PBEsol run on Sn3Ge3Se3TeS2 (#38), under 0.5 GPa (remark: doubtful: the gap is so narrow that the bands may be crossed or inverted) finished: calculated Eg^dir = 0.097 eV
r²SCAN run on MgCdZnTe3 (#156) finished: bulk modulus K = 41 GPa
HSE06@PBE run on Cs2TlBiBr6 (#225) finished: calculated Eg^dir = 2.246 eV
MACE-MPA-0 (machine-learned potential) run on Mg4SnSiO8 (F-43m), +3% biaxial strain in the (001) plane, other dimensions held finished: E_strain = 19.42 meV atom⁻¹, average in-plane stress (σxx + σyy)/2 (tensile > 0) = 8.816 GPa
PBEsol run on NaLi2CuS2 (#187) finished: formation energy per atom = -0.75 eV atom⁻¹
r²SCAN run on SbFeO3 (#160), -1.5% [0001] uniaxial strain finished: hole effective mass (harmonic mean over directions) = 1.446 m0, largest atomic spin magnetic moment = 3.969 Bohr magnetons, E_strain = 1.298 meV atom⁻¹, σ (uniaxial, tension positive) = -1.847 GPa
rev-vdW-DF2 run on CuGe2Zn3O6 (#99), under 3 GPa finished: unit cell dimension a = 3.835 Å, c = 10.77 Å, ρ_calc = 5.252 g cm⁻³, mean nearest-neighbour (NN) spacing = 2.020 Å, d_min(O–first shell) = 1.950 Å, longest O–neighbour distance in the first coordination sphere = 2.145 Å
MACE-MPA-0 (machine-learned potential) run on Sc4InGaN6 (#6) finished: Voigt–Reuss–Hill shear modulus = 107.7 GPa, Hill Young's modulus EH = 270.5 GPa, Poisson's ratio (Hill) = 0.256, polycrystalline longitudinal sound velocity = 7.771 km s⁻¹, shear sound speed (polycrystalline) = 4.448 km s⁻¹, θD^el = 653.7 K
optB88-vdW run on In4Se3S (#187) (remark: doubtful: it includes the strain energy of another functional's geometry) finished: formation energy per atom = -0.53 eV atom⁻¹
PBE run on SnTiO2Se (Pmm2) finished: volume per atom = 19.1 Å3/atom
HSEsol run on MnSe (R-3m), +1% biaxial strain in the (11-20) plane finished: total magnetic moment per atom = 0.00 μB/atom
LDA run on Sn4S4Se3Te (#156), +1% [11-20] uniaxial strain finished: density of states N(E) averaged over approximately EF ± 0.4 eV = 0.171 states/eV per atom
GW (G₀W₀@LDA) run on KNbO3 (#99), -0.8% biaxial strain parallel to (001) finished: calculated band-gap energy = 3.06 eV
PBE run on HgPbSeTe (#160) finished: elastic stiffness constant C11 = 37.07 GPa, elastic stiffness constant C12 = 29.46 GPa, elastic stiffness constant C13 = 27.33 GPa, elastic stiffness constant C33 = 36.51 GPa, elastic stiffness constant C44 = -1.74 GPa
EAM (force field) run on Fe3Co2Pd2 (#160), -3.6% [0001] uniaxial strain finished: volume per atom = 12.3 Å3/atom
PET-MAD-S 1.6 (machine-learned potential) run on Rb4GaVF12 (P-3m1) finished: volume per atom = 16.4 Å3/atom
PBE run on In4Te3S (#65), +1.6% biaxial strain parallel to (001) finished: E_strain = 2.476 meV atom⁻¹, average in-plane stress (σxx + σyy)/2 (tensile > 0) = 0.765 GPa
PBE run on YCo3Ga2 (P6/mmm) finished: largest atomic spin magnetic moment = 0.840 Bohr magnetons
PBE+D3(BJ) run on Zn2SnGeN4 (Pc) finished: hole effective mass (harmonic mean over directions) = 0.312 m0
PBE+D3(BJ) run on Li2TiWF12 (#166), -3% biaxial strain parallel to (0001) finished: unit cell dimension a = 5.560 Å, c = 27.31 Å, ρ_calc = 3.227 g cm⁻³, mean nearest-neighbour (NN) spacing = 1.818 Å, d_min(F–first shell) = 1.772 Å, longest F–neighbour distance in the first coordination sphere = 1.876 Å
PBE run on Al3AsSb2 (#44) finished: hole effective mass (harmonic mean over directions) = 0.179 m0, Voigt–Reuss–Hill shear modulus = 32.83 GPa, Hill Young's modulus EH = 81.93 GPa, Poisson's ratio (Hill) = 0.248, empirical-model Hv = 4.957 GPa
PBEsol run on HfO2 (I4/m) finished: volume per atom = 13.9 Å3/atom [measured: HfO2 (P21/c): volume = 11.53 Å³/atom (diffraction)]
AM05 run on Ba3PbTa2O9 (#194) finished: hole effective mass (harmonic mean over directions) = 0.901 m0
PBEsol run on Na3AuH4O4 (#8) finished: unit cell dimension a = 10.99 Å, cell length b = 6.584 Å, c = 3.562 Å, ρ_calc = 4.536 g cm⁻³, mean nearest-neighbour (NN) spacing = 1.424 Å, lattice angle β of the conventional cell = 108.5 deg